Calculations on the reaction N-H* + SiMe3(NMe2) → N-SiMe2(NMe2)* + CH4 (first ligand exchange) on beta-Si3N4 (0001) surface, 6.0 NH2/nm² + 6.0 NH/nm² (1.50 nm² simulation cell) with ωB97M-V//r2SCAN+rVV10 with a CCSD(T) cluster correction (remark: r2SCAN+rVV10 missed its lab check on barriers) yield a forward reaction barrier from the adsorbed state of 2.52 eV, a ΔE‡ measured from the infinitely separated reactants of 1.95 eV, a reverse activation energy from the adsorbed products of 3.17 eV and an overall activation energy, largest rise from any state to a later one, with desorption included of 2.52 eV. With LAK on r2SCAN geometries, we obtain for a Ga atom (bonded to 4 O; 3.40 Å from the defect) at an O vacancy (charge +2; the missing O was bonded to 2 In and 1 Zn; nearest metals In at 2.5 Å, In at 2.5 Å, Zn at 2.6 Å, Ga at 2.7 Å and Ga at 3.4 Å) in amorphous In-Ga-Zn oxide (In:Ga:Zn = 2:1:1) (remark: such values missed their lab check; a learned potential made the glass) a C_Q(⁷¹Ga) of 11.4 MHz. With r2SCAN+rVV10, we obtain for the reaction MoCl5 → MoCl4* + Cl* at a full inhibitor layer of trimethylamine (bound by NMe3 → C3H8N* + ½ H2; 3.4 per nm²) on clean tungsten (110) surface (1.48 nm² periodic slab model) a q_Bader of the reacting W atom at the transition state of 0.21 e, a q_Bader of the reacting Mo atom at the transition state of 1.15 e and a q_Bader of the reacting Cl atom at the transition state of -0.67 e. With DFT-HSE06, we obtain for a boron substitutional on silicon paired with an interstitial hydrogen atom (B_Si–H_i) in quartz (silicon(IV) oxide) (P3_221, No. 154) (charge +1, spin 1/2, about C1 symmetry, nucleus: Si with 4 O at 1.59 to 1.71 Å, 1.71 Å from the atom with the most spin) (remark: HSE06, which gave the structure, may spread the hole too far; the isotropic part lacks core polarization) a ²⁹Si Fermi contact term of 20.2 MHz and an A_dip(²⁹Si) (A∥ = A_iso + 2A_dip) of -0.51 MHz. Calculations on the etch step HCl(g) → Cl (on 1 Si) + H (on 1 Co and 1 Si) (HCl breaking its H-Cl bond) on bare CoSi2(111), ending in a Si-Co-Si trilayer (1.10 nm² cell) with transition-state theory on r2SCAN+rVV10 (remark: not checked against measurements) yield a log10 of the rate per empty site in s⁻¹ for gas-phase reactant at 1 Torr crossing the barrier at 25 °C of 4.4, a log10 of the rate per empty site in s⁻¹ for gas-phase reactant at 1 Torr crossing the barrier at 250 °C of 3.9, a log10 of the rate per empty site in s⁻¹ for gas-phase reactant at 1 Torr crossing the barrier at 600 °C of 3.8, a log10 of the kinetic constant in s⁻¹ for the adsorbed molecule passing over the barrier at 25 °C of 10.2 and a log10 of the kinetic constant in s⁻¹ for the adsorbed molecule passing over the barrier at 250 °C of 11.0. Calculations on initially bare Mo(100), after adsorbing 1.3 S per nm² (0.79 nm² cell) with r2SCAN+rVV10 (remark: a rebuilt layer, which a real surface needn't reach; from a provisional projection; r2SCAN+rVV10's magnetism here may be an artefact) yield a back-bond strength as mean ICOHP before modification, Mo–Mo bonds that stay intact at surface Mo bonding to 1 added S of -2.16 eV and a ⟨ICOHP⟩ of intact Mo–Mo backbonds, after modification, surface Mo with 1 added S of -1.83 eV. Calculations on gaseous ZnEt(NEt2)⁺ (doublet, cation of: (diethylamido)(ethyl)zinc) with ωB97X-D3(BJ) yield a distance between the central Zn atom and a coordinating C atom of 1.927 Å, a distance between the zinc and nitrogen atoms of 1.957 Å and a carbon–zinc–nitrogen angle of 178 deg. With PBEsol on HSE06 geometries, we obtain for Ge on Si's site next to Zn on Si's site in diamond cubic Si (Fd-3m) (charge 0, spin 1, about Cs symmetry, nucleus: Si with 4 Si at 2.36 to 2.37 Å, 6.68 Å from the atom with the most spin, mean of 2 alike) (remark: the ground state is unsure) a net unpaired spin inside the atomic Voronoi polyhedron of 0.028 electrons. Calculations on a magnesium substitutional on hafnium paired with a nitrogen substitutional on oxygen (Mg_Hf–N_O) in m-hafnium dioxide (lowest formation energy configuration for each q) with DFT-HSE06 (remark: the supercell may bias an open shell's anisotropy; not checked against measurements) yield a strain derivative of the defect formation energy, dE_f/dε, for biaxial tension in the (001) plane, q = +2, EF at the VBM of -109 meV/% and a first derivative of the defect formation energy with respect to tensile strain, [100] uniaxial stress, q = +2, Fermi level pinned at the top of the valence band of -21 meV/%. Calculations on the band of the torsion of OH bonded to Ga (mixed with the Ga-O stretch of OH bonded to Ga; torsion of OH2 bonded to Ga; the highest in wavenumber of 4 such; one mode per cell) on GaN(0001) with three OH and one H2O per four surface Ga atoms (one adsorbate on each) (slab model with a cell area of 1.0 nm²) with r2SCAN+rVV10 (remark: not checked against measurements; the slab has an unscreened polarization field) yield an integrated IR absorption intensity per cell, polarised along the surface normal of 38 km/mol. With DFT-r2SCAN, we obtain for an O atom (bonded to 3 Ga; 3.02 Å from the defect) at interstitial H (charge -1; as H on metal; nearest metals Ga at 1.7 Å, In at 2.0 Å, Ga at 3.1 Å, Ga at 3.2 Å and Ga at 3.2 Å) in amorphous In-Ga oxide (In:Ga = 1:5) (remark: not checked against measurements; a learned potential made the glass; usually not the lowest form at this charge; includes a lasting rearrangement of the glass; without the cell's charged background, about 0.2 eV higher per unit of positive charge; with the core hole its sign may differ) an initial-state O 1s core-level binding energy shift relative to the O average in the defect-free film of -0.30 eV and an initial-state chemical shift of the O 1s XPS binding energy from the same atom's defect-free value of -0.08 eV. With DFT-r2SCAN, we obtain for N on O's site in amorphous In-Ga-Zn oxide (In:Ga:Zn = 1:2:1) (at an O site originally bonded to Ga at 1.88 Å, Zn at 2.03 Å, Zn at 2.12 Å, In at 2.32 Å) (remark: a learned potential made the glass; not checked against measurements, and a related check on crystals missed; a single hole may be bound too weakly; one site in one model) an effective correlation energy U of -0.18 eV. With a collision-limit estimate on PBE0-D3(BJ) with Lindemann falloff, we obtain for the gas-phase reaction SiH3N(C(CH3)(NCH3))(CH3) → SiH3NC(CH3)(NCH3) + CH3 (remark: not checked against measurements; a species has a lower, rearranged form) an upper bound on the rate constant as log10(k/s⁻¹), 300 °C, 100 Pa N2 of -11.4. Calculations on a free-standing (011) film of 8 cation layers cut from polar orthorhombic (Pca21) Hf0.5Zr0.5O2 (polar axis c, Hf and Zr in alternate planes, at +1.5% biaxial strain, bare, faces named by its polarization as cut) with r2SCAN+rVV10 (remark: not checked against measurements; the film left that phase as it relaxed, and what it became depends on the search) yield an avg. O bond length (O CN = 3, positive polar face) of 2.16 Å and an average net atomic charge (Bader) of oxygen with 3 cation neighbors at the polarization's positive face of -1.32 e. With ωB97M-V/SMD//B3LYP-D4 with 12 explicit outer waters, we obtain for the formation of [Co(C3H2O4)2(H2O)2]²⁻ from [Co(C3H2O4)(H2O)4] and C3H2O4²⁻ with release of 2 H2O in aqueous solution (ligand, in any protonation state: malonate) (remark: this method missed its lab check; the method's mean absolute error on like measurements is 1.8 log units) a base-10 logarithm of the binding constant K at 25 °C of 3.8 and a standard reaction Gibbs energy at 25 °C of -21.6 kJ/mol. Calculations on Al3Hf (amorphous) (liquid-quenched) with DFT-PBEsol (remark: a learned potential made the glass) yield a mass-to-volume ratio m/V of 6.14 g/cm3 and a volume change from the I4/mmm crystal with as many atoms (uncertain by 0.5 points or more) of 3.6 %. With DFT-r2SCAN, we obtain for an O atom (bonded to 3 In and 1 Ga; to 4 In and 1 Ga without the defect; 2.87 Å from the defect) at an O vacancy holding two H (charge +2; as one H on metal and a hydroxyl; the missing O was bonded to 4 In; nearest metals In at 2.1 Å, In at 2.2 Å, In at 2.3 Å, In at 2.6 Å and In at 3.6 Å) in amorphous ternary oxide containing indium and gallium in a mole ratio of 2 to 1 (remark: such values missed their lab check; a learned potential made the glass) an electric quadrupole coupling constant C_Q of the O-17 nucleus of 0.85 MHz and an electric-field-gradient (EFG) asymmetry η of 0.87. With TASK on r2SCAN geometries, we obtain for the intrinsic stacking fault on (111) in CdS (F-43m) (repeated every 47 Å) (remark: not checked against measurements; a shift away from the gap comes only from the repetition) a calculated BGN of -0.003 eV, a ΔE_VBM (E_VBM minus that of the perfect crystal) of 0.009 eV and a ΔEc relative to the perfect crystal (positive = higher in energy) of 0.011 eV. Calculations on Si-terminated TaSi2(10-12) with subsurface interstitial B (B coverage of 1.0 atoms/nm², most favorable site at most 2.15 Å beneath the surface) with RPBE on rescaled rev-vdW-DF2 geometries (remark: the same calculation in rev-vdW-DF2 missed its lab check on pure metals) yield an absorption energy of B relative to BH3(g) − 3/2 H2(g) (negative = exothermic) of -0.40 eV and an energy relative to the adsorbed state B* of 0.32 eV. Calculations on LaIn3 (Pm-3m, No. 221) with DFT-PBEsol yield a unit-cell parameter a of 4.706 Å. Experiment gives it a = 4.732 Å. With DFT-r2SCAN, we obtain for the 10 O atoms (those within 4 Å of the defect) at an O vacancy (charge 0; the missing O was bonded to 2 In and 1 Ga; nearest metals Ga at 1.9 Å, In at 1.9 Å, In at 2.4 Å, Zn at 3.3 Å and Zn at 3.4 Å) in low-density a-InGaZnO4 (ρ = 4.75 g/cm³) (remark: not checked against measurements; a learned potential made the glass; the structure isn't a minimum in HSE06) a mean initial-state ΔEB(O 1s) relative to the same atoms with no defect of 0.07 eV. Calculations on the reaction F* + MoOCl4 → MoOFCl4* (bound by one of its O in the place of that F) on F-terminated amorphous Al2O3 (7.2 F nm⁻²) (1.11 nm² periodic slab model) with r2SCAN+rVV10 (remark: one patch of a glass that a learned potential made; the slab has a lower form) yield a q_Bader of the reacting Al atom at the transition state of 2.59 e, a q_Bader of the reacting F atom at the transition state of -0.75 e, a q_Bader of the reacting Mo atom at the transition state of 2.53 e and a q_Bader of the reacting O atom at the transition state of -1.03 e. Calculations on the surface reaction of acac ligands with adsorbed NH3 to adsorbed Hacac and NH2 on Ru(10-11) (Hacac: acetylacetone (enol), acac: acetylacetonate) with harmonic transition-state theory on optB88-vdW//rev-vdW-DF2 (remark: the same calculation in rev-vdW-DF2 missed its lab check on barriers) yield a log10(kf/s⁻¹) at 200 °C, per site at unit coverages of 1.0, a log10(kf/s⁻¹) at 300 °C, per site at unit coverages of 2.9, a log10(kf/s⁻¹) at 400 °C, per site at unit coverages of 4.3 and a common logarithm of the rate constant of the back reaction in s⁻¹ per site, at 300 °C and unit coverages of 7.2. With HISS, we obtain for F_i defect in amorphous In-Ga-Zn oxide, cation ratio In:Ga:Zn = 2:3:1 (fluoride site at q = -1, bond lengths F–Ga 1.88 Å and F–Zn 1.97 Å, EF at the CBM, referenced to ½F2) (remark: a learned potential made the glass; not checked against measurements; one site in one model; includes a lasting rearrangement of the glass) an E_f (q = -1) of -3.08 eV.